Computed values

Formula & Symmetry & experiment & Theory & Net magnetic moment [μB/atom] \\
\hline
UCoC & P4$_2$/mmc & - & r2SCAN & 0.4 \\
Mg$_{11}$Hg$_4$GeTe$_{16}$ & P1 & - & HSEsol & 0.0 \\
W$_3$MoAl$_8$ & C222 & - & r2SCAN & 0.0 \\
Al$_4$SiC$_4$ & Pmmn & - & r2SCAN & 0.0 \\
Mn2CrSbO6 & P-1 & - & r2SCAN+U & 0.0 \\
quaternary Heusler MnCoNiSn & F-43m & saturation moment per atom = 1.2 μB (5 K, magnetisation isotherm to 50 kOe) & r2SCAN & 1.5 \\
YIF$_2$ & P$\bar{3}$m1 & - & r2SCAN+rVV10 & 0.0 \\
Mn$_2$AlN$_3$ & P$\bar{3}$m1 & - & r2SCAN+rVV10 & 0.0 \\
TlPbCl3 & Pnma & - & r2SCAN+rVV10 & 0.0 \\
Ni$_4$Ge$_3$Si & P2$_1$/m & - & r2SCAN & 0.0 \\
RuVO$_2$F$_6$ & C2 & - & r2SCAN+rVV10 & 0.0 \\
Mg$_3$CdS$_4$ & Cmmm & - & r2SCAN+rVV10 & 0.0 \\